formula & symmetry & system & functional & remark & average volume per atom [Å³/atom] & experiment \\
\hline
cubic Sn$_{2}$HfTiO$_{6}$ & #225 & - & PBEsol & - & 12.8 & - \\
cubic MnTi$_{2}$O$_{4}$ & #227 & - & PET-OMat-S (machine-learned potential) & - & 11.6 & - \\
orthorhombic BePbSeS & #25 & - & LDA & - & 23.2 & - \\
rhombohedral As$_{2}$STe$_{2}$ & #160 & - & PBE+D3(BJ) & - & 23.9 & - \\
Sn3Si3P8 & P-6 & at 2 GPa & PET-OMat-S (machine-learned potential) & - & 24.6 & - \\
HfTa2NbN4 & P3m1 & - & PBE & - & 13.6 & - \\
tetragonal BAlSb$_{2}$ & #115 & - & revPBE+D3(BJ) & - & 22.8 & - \\
MnFe2Co2Ni7 & Amm2 & -1.2% biaxial strain in the (001) plane & PBEsol & - & 10.5 & - \\
tetragonal HfWO$_{5}$ & #107 & pressure: 20 GPa & PBEsol & - & 13.7 & - \\
orthorhombic NbWTi2O8 & Immm & +3% uniaxial strain along [100] & r2SCAN & - & 11.1 & - \\
Zr2O3S & Pmm2 & -2% biaxial strain in the (001) plane & PBE & - & 16.7 & - \\
rhombohedral Sr$_{3}$NiRhO$_{6}$ & #167 & - & PBE+U & - & 13.7 & - \\
monoclinic HfZrO$_{4}$ & #7 & -2.4% biaxial strain parallel to (001) & PBE & - & 11.1 & - \\
monoclinic Co$_{3}$ZnF$_{8}$ & #10 & +1.5% [010] uniaxial strain & PET-OMat-S (machine-learned potential) & - & 12.2 & - \\
rutile VO$_{2}$ & #136 & +1.2% biaxial strain parallel to (110) & PET-OMat-S (machine-learned potential) & doubtful: it relaxed to a cell whose proportions differ from the given one's by over 8% & 10.5 & unstrained VO2 (P42/mnm): volume = 9.77 Å³/atom (diffraction) \\
Fe6TeSe5 & R32 & - & MACE-MPA-0 (machine-learned potential) & doubtful: it relaxed to a cell whose proportions differ from the given one's by over 8% & 16.2 & - \\
InGa2Al3N6 & Cm & - & r2SCAN & - & 11.5 & - \\
tetragonal Zn$_{5}$S$_{2}$Se$_{2}$Te & #119 & - & PET-OMAD-S+D3(BJ) (machine-learned potential) & - & 21.4 & - \\
orthorhombic Ba$_{2}$ZrTiO$_{6}$ & #25 & +2% biaxial strain parallel to (001) & PBE & - & 14.6 & - \\
hexagonal ScPbPBr$_{2}$ & #187 & pressure: 3 GPa & r2SCAN+rVV10 & - & 31.9 & - \\
orthorhombic HfNb$_{2}$WN$_{4}$ & #25 & - & PET-MAD-S 1.6 (machine-learned potential) & - & 10.7 & - \\
rhombohedral AlGaP$_{2}$ & #160 & - & PBE & - & 20.9 & - \\
TiSi2 & Immm & - & SevenNet-l3i5 (machine-learned potential) & - & 14.2 & TiSi2 (Fddd): volume = 14.14 Å³/atom (diffraction) \\
hexagonal Li$_{2}$AsCl & #187 & pressure: 8 GPa & PET-OMAD-S (machine-learned potential) & - & 15.1 & - \\